r2SCAN gives indium monoantimonide (InSb) a lattice parameter a of 6.558 angstrom, a D_calc of 5.571 g/cc, a mean NN distance of 2.840 angstrom, a shortest bond length from Sb to its first coordination sphere of 2.840 angstrom and a longest Sb bond length in the first coordination shell of 2.840 angstrom. As measured, InSb (F-43m) has a = 6.479 Å (298 K) and a density of 5.78 g/cm³ (300 K).

r2SCAN gives Cu3Au-type Pt3Sn a lattice parameter a of 4.030 angstrom, a D_calc of 17.87 g/cc and a mean NN distance of 2.849 angstrom. In the lab, Pt3Sn (Pm-3m) shows a = 3.993 Å (ordered Cu3Au type).

PBEsol gives HfN in P63/mmc (+2.4% uniaxial strain along [0001]) a lattice parameter a of 3.105 angstrom, a cell length c of 5.508 angstrom, a D_calc of 13.90 g/cc, a mean NN distance of 2.261 angstrom, a shortest bond length from Hf to its first coordination sphere of 2.261 angstrom and a longest Hf bond length in the first coordination shell of 2.261 angstrom. Experimentally, unstrained HfN (cubic, Fm-3m) has a density of 13.94 g/cm³ (theoretical density).

PBEsol predicts that trigonal C1 O1 Sr1 Zn2 in P3m1, No. 156 has a lattice parameter a of 3.584 angstrom, a cell length c of 6.427 angstrom, a D_calc of 5.724 g/cc and a mean NN distance of 2.193 angstrom.

PBEsol gives orthorhombic Cu3 Ni3 Sn2 in Pmm2, No. 25 (-0.5% uniaxial strain parallel to [001]) a lattice parameter a of 4.277 angstrom, a length of lattice vector b of 5.358 angstrom, a cell length c of 4.545 angstrom, a D_calc of 9.632 g/cc, a mean NN distance of 2.560 angstrom and a shortest bond length from Ni to its first coordination sphere of 2.530 angstrom.

PBE predicts that CoPd2Au2Cu in Pm (+1% biaxial strain in the (001) plane) has a lattice parameter a of 4.967 angstrom, a length of lattice vector b of 2.823 angstrom, a cell length c of 6.567 angstrom, a D_calc of 13.15 g/cc, a mean NN distance of 2.623 angstrom and a shortest bond length from Pd to its first coordination sphere of 2.567 angstrom.

LDA predicts that orthorhombic ditantalum pentoxide (Ta2O5) in Pmm2, No. 25 (+1.6% biaxial strain parallel to (001)) has a lattice parameter a of 3.874 angstrom, a length of lattice vector b of 7.359 angstrom, a cell length c of 6.101 angstrom, a D_calc of 8.438 g/cc, a mean NN distance of 1.939 angstrom and a shortest bond length from Ta to its first coordination sphere of 1.920 angstrom. In experiments on unstrained Ta2O5 (β, orthorhombic), the density is 8.18 g/cm³.

PBEsol predicts that Sr2TiN2Br2 in I4/mmm (at 10 GPa) has a lattice parameter a of 4.020 angstrom, a cell length c of 14.76 angstrom, a D_calc of 5.721 g/cc and a mean NN distance of 2.358 angstrom.

r2SCAN gives PtNi2Al3 in Fmm2 (-1.2% uniaxial strain along [100]) a lattice parameter a of 4.682 angstrom, a length of lattice vector b of 8.306 angstrom, a cell length c of 8.189 angstrom, a D_calc of 8.207 g/cc, a mean NN distance of 2.408 angstrom and a shortest bond length from Al to its first coordination sphere of 2.418 angstrom.

PBEsol predicts that wurtzite magnesium telluride in P6_3mc, No. 186 (+1% biaxial strain parallel to (11-20)) has a lattice parameter a of 4.584 angstrom, a cell length c of 7.488 angstrom, a D_calc of 3.740 g/cc, a mean NN distance of 2.793 angstrom, a shortest bond length from Mg to its first coordination sphere of 2.793 angstrom and a longest Mg bond length in the first coordination shell of 2.806 angstrom. As measured, unstrained MgTe (wurtzite, P63mc) has a = 4.53, c = 7.406 Å (300 K). As measured, unstrained MgTe (β, wurtzite, P63mc) has a density of 3.81 g/cm³.

PBE gives cubic manganese gallium nitride (Mn3GaN) in Pm-3m, No. 221 a lattice parameter a of 3.773 angstrom, a D_calc of 7.687 g/cc, a mean NN distance of 2.043 angstrom, a shortest bond length from Mn to its first coordination sphere of 1.886 angstrom and a longest Mn bond length in the first coordination shell of 1.886 angstrom. In the lab, it shows a = 3.885 Å (cubic, 298 K).

PBE gives tetragonal B2 Co1 Fe1 in I-4m2, No. 119 (-1.5% biaxial strain parallel to (001)) a lattice parameter a of 2.899 angstrom, a cell length c of 14.84 angstrom, a D_calc of 7.265 g/cc, a mean NN distance of 1.949 angstrom, a shortest bond length from B to its first coordination sphere of 1.791 angstrom and a longest B bond length in the first coordination shell of 1.791 angstrom.

PBE predicts that monoclinic La1 N2 Y1 in C2/m, No. 12 has a lattice parameter a of 11.98 angstrom, a length of lattice vector b of 3.610 angstrom, a cell length c of 6.313 angstrom, a D_calc of 6.327 g/cc, a mean NN distance of 2.484 angstrom and a β (conventional cell) of 100.4 °.

PBEsol predicts that rhombohedral C1 Hf3 N4 Nb2 in R-3m, No. 166 has a lattice parameter a of 3.158 angstrom, a cell length c of 38.77 angstrom, a D_calc of 11.74 g/cc, a mean NN distance of 2.221 angstrom, a shortest bond length from N to its first coordination sphere of 2.228 angstrom and a longest N bond length in the first coordination shell of 2.269 angstrom.

PBE gives tetragonal Co10 Nd1 Si2 in P4/nmm, No. 129 a lattice parameter a of 8.335 angstrom and a cell length c of 4.592 angstrom.

PBE predicts that orthorhombic As1 Cl2 Cu3 P2 in Fmm2, No. 42 (under 6 GPa pressure) has a lattice parameter a of 6.225 angstrom, a length of lattice vector b of 8.062 angstrom, a cell length c of 11.90 angstrom, a D_calc of 4.431 g/cc, a mean NN distance of 2.251 angstrom and a shortest bond length from As to its first coordination sphere of 2.295 angstrom.

PBE predicts that Ag2GaAlS4 in C2 has a lattice parameter a of 8.155 angstrom, a length of lattice vector b of 10.59 angstrom, a cell length c of 5.766 angstrom, a D_calc of 4.157 g/cc and a mean NN distance of 2.360 angstrom.

PBE+D3(BJ) gives trigonal Mo1 Re1 S8 W2 in P3m1, No. 156 a lattice parameter a of 3.148 angstrom, a cell length c of 24.05 angstrom, a D_calc of 7.291 g/cc, a mean NN distance of 2.402 angstrom, a shortest bond length from Mo to its first coordination sphere of 2.400 angstrom and a longest Mo bond length in the first coordination shell of 2.401 angstrom.

PBEsol predicts that α-cobalt metal in P6_3/mmc, No. 194 has a lattice parameter a of 2.457 angstrom, a cell length c of 3.965 angstrom, a D_calc of 9.440 g/cc, a mean NN distance of 2.438 angstrom, a shortest bond length from Co to its first coordination sphere of 2.438 angstrom and a longest Co bond length in the first coordination shell of 2.457 angstrom. When it is measured, a = 2.507 Å (hcp, bulk) and the density is 8.71 g/cm³ (hcp, 298 K).

PBE gives 2H-aluminum monophosphide (+3% uniaxial strain parallel to [1-100]) a lattice parameter a of 3.967 angstrom, a cell length c of 6.348 angstrom, a D_calc of 2.269 g/cc, a mean NN distance of 2.391 angstrom, a shortest bond length from P to its first coordination sphere of 2.391 angstrom and a longest P bond length in the first coordination shell of 2.414 angstrom. When unstrained AlP (cubic, F-43m) is measured, the density is 2.4 g/cm³ (300 K).

PBE predicts that trigonal Mn2 Pd3 Ti1 in P31m, No. 157 has a lattice parameter a of 7.588 angstrom and a cell length c of 5.456 angstrom.

PBEsol gives orthorhombic As1 Ga1 In3 P1 Sb2 in Pmm2, No. 25 (-3% uniaxial strain parallel to [001]) a lattice parameter a of 4.382 angstrom, a length of lattice vector b of 8.815 angstrom, a cell length c of 5.974 angstrom, a D_calc of 5.495 g/cc, a mean NN distance of 2.573 angstrom and a shortest bond length from Ga to its first coordination sphere of 2.537 angstrom.

PBE gives hexagonal As1 Ba1 Li1 in P-6m2, No. 187 (-2.4% biaxial strain parallel to (0001)) a lattice parameter a of 4.441 angstrom, a cell length c of 4.656 angstrom, a D_calc of 4.578 g/cc, a mean NN distance of 2.864 angstrom, a shortest bond length from Ba to its first coordination sphere of 3.463 angstrom and a longest Ba bond length in the first coordination shell of 3.463 angstrom.

PBEsol predicts that a two-dimensional structure of Bi1 Sb1 Se3 has a lattice parameter a of 4.049 angstrom, a mean NN distance of 2.844 angstrom and a thickness between the outermost atoms of 6.917 angstrom.

PBE gives orthorhombic O9 Ru2 Sn1 Sr3 in Cmmm, No. 65 (+0.75% biaxial strain parallel to (001)) a lattice parameter a of 5.733 angstrom, a length of lattice vector b of 17.17 angstrom, a cell length c of 4.003 angstrom, a D_calc of 6.132 g/cc, a mean NN distance of 2.165 angstrom and a shortest bond length from Sn to its first coordination sphere of 2.002 angstrom.

r2SCAN predicts that PbAl2ZrO6 in I-42m (at 5 GPa) has a lattice parameter a of 5.179 angstrom, a cell length c of 7.537 angstrom, a D_calc of 7.367 g/cc, a mean NN distance of 1.982 angstrom, a shortest bond length from Zr to its first coordination sphere of 2.124 angstrom and a longest Zr bond length in the first coordination shell of 2.124 angstrom.

PBE+D3(BJ) gives trigonal Ga1 In3 S1 Se3 in P3m1, No. 156 (-0.8% biaxial strain parallel to (0001)) a lattice parameter a of 3.895 angstrom, a cell length c of 16.39 angstrom, a D_calc of 5.268 g/cc, a mean NN distance of 2.578 angstrom, a shortest bond length from S to its first coordination sphere of 2.538 angstrom and a longest S bond length in the first coordination shell of 2.538 angstrom.

PBE predicts that orthorhombic O5 Ti1 W1 in Pmc2_1, No. 26 (-2% biaxial strain parallel to (001)) has a lattice parameter a of 3.422 angstrom, a length of lattice vector b of 5.462 angstrom, a cell length c of 12.01 angstrom, a D_calc of 4.610 g/cc, a mean NN distance of 1.818 angstrom and a shortest bond length from W to its first coordination sphere of 1.752 angstrom.

PBEsol gives tetragonal C3 Si2 Sn1 in I-4m2, No. 119 (-1.2% biaxial strain parallel to (001)) a lattice parameter a of 3.192 angstrom, a cell length c of 13.96 angstrom, a D_calc of 4.926 g/cc, a mean NN distance of 1.937 angstrom, a shortest bond length from C to its first coordination sphere of 1.895 angstrom and a longest C bond length in the first coordination shell of 2.126 angstrom.

PBEsol predicts that orthorhombic S4 Sn1 Sr2 in Ama2, No. 40 has a lattice parameter a of 9.946 angstrom, a length of lattice vector b of 10.25 angstrom, a cell length c of 7.209 angstrom, a D_calc of 3.817 g/cc, a mean NN distance of 2.541 angstrom and a shortest bond length from S to its first coordination sphere of 2.396 angstrom. As measured, it has a = 9.977, b = 10.311, c = 7.243 Å (powder X-ray diffraction, on the paper's own axes). As measured, S4 Sn1 Sr2 (orthorhombic) has a density of 3.66 g/cm³ (calculated from larger X-ray cell).

PBE gives hexagonal As2 Au1 Ba2 Pt1 in P-6m2, No. 187 (-0.75% biaxial strain parallel to (11-20)) a lattice parameter a of 4.441 angstrom, a cell length c of 9.444 angstrom, a D_calc of 8.351 g/cc, a mean NN distance of 2.848 angstrom, a shortest bond length from Pt to its first coordination sphere of 2.563 angstrom and a longest Pt bond length in the first coordination shell of 2.577 angstrom.

r2SCAN predicts that rhombohedral ordered Mg0.5Hg0.5S in R3m, No. 160 has a lattice parameter a of 4.107 angstrom, a cell length c of 19.95 angstrom, a D_calc of 4.939 g/cc and a mean NN distance of 2.479 angstrom.